Simulation summary

Task: estimate the DFT (r2SCAN) result for Pd8Al (I4/mmm).
Answer: D(E) averaged from about 0.4 eV below to about 0.4 eV above E_F 0.979 states/eV per atom

Task: estimate the DFT (r2SCAN) result for a sulfur atom occupying an arsenic lattice site in BaCu4As2 (R-3m, no. 166) (1 in every 8 substituted).
Answer: ΔE_sub -0.29 eV

Task: estimate the DFT (r2SCAN) result for a neutral sodium vacancy defect (site 1 of 2) in Na2SrPbCl6 (R3, no. 146) (supercell size: 40 atoms).
Answer: computed widest band gap in the vicinity of the Fermi level 4.750 eV and computed occupied-unoccupied gap 0.000 eV

Experimentally, Fe3Sn (P63/mmc) has an ordered moment of 2.2 μB (for Fe, saturation magnetisation).
Task: estimate the DFT (PBEsol) result for D019 Fe3Sn.
Answer: D(E) averaged from about 0.4 eV below to about 0.4 eV above E_F 0.765 states/eV per atom, spin polarization near E_F -23.90 % and maximum site-projected spin moment 2.239 μ_B

Q: What does DFT (r2SCAN) give for the (100) surface of Mg4MnSTe4 (I-4) (9.8 Å film)?
A: The total magnetic moment per atom is 0.50 Bohr magnetons per atom.

Q: What does DFT (r2SCAN) give for the (100) face of Ca2Zr3O8 (C2/m, no. 12) (thickness t = 5.2 Å)?
A: The avg. NN distance r_NN is 2.093 Å, the z_max − z_min of the slab's atomic positions is 3.857 Å and the minimum atomic pair distance r_min is 2.077 Å.

Task: estimate the DFT (PBEsol) result for the (10-11) surface of Ir3Co2 (R-3m) (4.6 Å film).
Answer: spin polarization near E_F -18.95 % and maximum site-projected spin moment 1.815 μ_B

Task: estimate the DFT (PBEsol) result for Ta3Al2C (P4132).
Answer: enthalpy of formation -0.48 eV per atom